DFT results

Q: What does r²SCAN give for CaMnO2 (C2/m) (-2.4% (001) biaxial strain)?
A: The net magnetization is 0.00 μB per atom.

Task: estimate the SevenNet-l3i5 (machine-learned potential) result for TiSiO4 (P2) (remark: without LO-TO splitting).
Answer: highest phonon wavenumber at q = 0 (without LO–TO splitting) 1104 1/cm

Task: estimate the GGA-PBE result for YAl2N3 (Cmc21).
Answer: electron effective mass m* 0.61 m_0

Task: estimate the PBE+U result for EuSr3Ti4O12 (P4/mmm).
Answer: unit-cell edge length a 3.943 Å and c-axis lattice parameter 15.77 Å

Q: What does optB88-vdW give for a 2D sheet of SnPtSe4 (biaxially strained in plane by +2%)?
A: The softest optical mode frequency at q = 0 (negative if unstable) is 76.71 1/cm.

Q: What does GGA-PBEsol give for HfZr4C2O3 (R-3m) (using the HfZr4C2N3 cell parameters)?
A: The calculated Eg is 0.00 eV.

Task: estimate the r2SCAN+rVV10 result for InB5N5Sb (P3m1) (remark: doubtful: it includes the strain energy of another functional's geometry).
Answer: formation energy from the elements -0.25 eV/atom

Q: What does GGA-PBE give for GeSiO4 (P63) (-0.5% biaxial strain in the (0001) plane)?
A: The unit-cell edge length a is 5.105 Å, the c-axis lattice parameter is 8.964 Å, the crystallographic density Dx is 2.704 g/cm³, the mean distance to the closest neighbouring atom is 1.645 Å, the smallest first-neighbour distance of silicon is 1.615 Å and the distance from silicon to the furthest atom in its first coordination sphere is 1.635 Å.

Q: What does PET-OMat-S (machine-learned potential) give for MnFeCo2 (Imm2) (+2.4% (001) biaxial strain)?
A: The volume is 12.0 Å³ per atom.

Q: What does GGA-PBE give for In3Ga2AlN6 (P3m1)?
A: The direction-averaged hole mass mh (harmonic mean) is 0.175 m_0.

Q: What does GGA-PBE give for a sheet of AlFeP2S6?
A: The ionisation energy is 4.42 eV.

Task: estimate the revTPSS result for ordered Sn0.125Si0.875C (R3m) (sheared by +3.6% between the [0001] and [1-100] axes).
Answer: direction-averaged hole mass mh (harmonic mean) 0.595 m_0

Task: estimate the HSE06 result for ScCu2InO4 (C2/m).
Answer: calculated Eg 2.55 eV

Task: estimate the GGA-PBE result for TlAuSnF6 (P3m1).
Answer: crystallographic density Dx 6.693 g/cm³, mean distance to the closest neighbouring atom 2.140 Å, unit-cell edge length a 6.001 Å, c-axis lattice parameter 5.044 Å and mean distance between the gold site and the 9 closest atoms 2.954 Å

Experiment gives Fe0.5Ni0.5 (alloy, Fm-3m) a saturation moment per atom of 1.69 μB (experimental value quoted from Swartzendruber et al.).
Task: estimate the GGA-PBEsol result for NiFe (Pm-3m).
Answer: net magnetization 1.75 μB per atom

Q: What does HSE06@PBE give for KLiTa2O6 (R3)?
A: The calculated lowest direct band-gap energy E_dir is 4.678 eV.

Task: estimate the GGA-PBEsol result for Mo2AgTe4 (Fd-3m).
Answer: calculated Eg 0.00 eV

Task: estimate the GGA-PBE result for ordered Cd0.5Zn0.5Te (R3m) (-2.4% (0001) biaxial strain).
Answer: direction-averaged hole mass mh (harmonic mean) 0.164 m_0, energy difference ΔE with respect to the unstrained lattice 9.492 meV per atom and average in-plane stress (tensile positive) -1.885 GPa

Q: What does r²SCAN give for ZrGeN2 (P4/mmm)?
A: The density of electronic states g(E) within roughly 0.2 eV on either side of the Fermi level is 0.359 states/eV per atom and the average Fermi velocity is 7.150 10⁵ m/s.

Task: estimate the GGA-PBE result for B2HfO5 (P21/c) (sheared by +4.5% between the [001] and [010] axes) (remark: doubtful).
Answer: direction-averaged hole mass mh (harmonic mean) 4.059 m_0

Q: What does PBE+D3(BJ) give for ordered W0.5Mo0.5O2 (Cm) (at a pressure of 4.5 GPa)?
A: The softest optical mode frequency at q = 0 (negative if unstable) is 191.7 1/cm, the one-third of the trace of the high-frequency dielectric tensor is 9.836 and the zero-frequency electronic refractive index (directional average) is 3.136.

Q: What does r²SCAN give for CoNi4Si10 (I4/m) (at a pressure of 2.5 GPa)?
A: The unit-cell edge length a is 8.417 Å, the c-axis lattice parameter is 5.330 Å, the crystallographic density Dx is 5.054 g/cm³, the mean distance to the closest neighbouring atom is 2.295 Å, the smallest first-neighbour distance of silicon is 2.293 Å and the distance from silicon to the furthest atom in its first coordination sphere is 2.314 Å.

Q: What does HSE06@PBE give for ordered Ga0.5Al1.5S3 (R-3)?
A: The calculated Eg is 2.20 eV.

Q: What does LDA give for barium vanadium sulfide (P63/mmc) (remark: doubtful: it includes the strain energy of another functional's geometry)?
A: The formation energy from the elements is -1.55 eV/atom.